{"formula": "cubic Bi4Pd3Ce3", "sg": "I-43d", "xc": "rev-vdW-DF2", "cell volume per atom [Å3/atom]": 24.9}
{"formula": "Eu2ZnGe2OS6", "sg": "P-421m", "xc": "r2SCANh", "Eu spin moment [μ_B]": 6.86}
{"formula": "orthorhombic RbTiO(PO4) (RTP)", "sg": "Pna2_1", "xc": "rVV10", "cell volume per atom [Å3/atom]": 14.3, "experiment": "volume 13.91 Å³/atom (293 K, diffraction)"}
{"formula": "o-terbium manganite", "xc": "DFT-r2SCAN", "remark": "4f moments left out", "Mn spin moment [μ_B]": 3.23, "experiment": "ordered moment 3.95 μB (for Mn, the largest moment in an elliptical cycloid, at 12 K, by neutron diffraction, on a powder)"}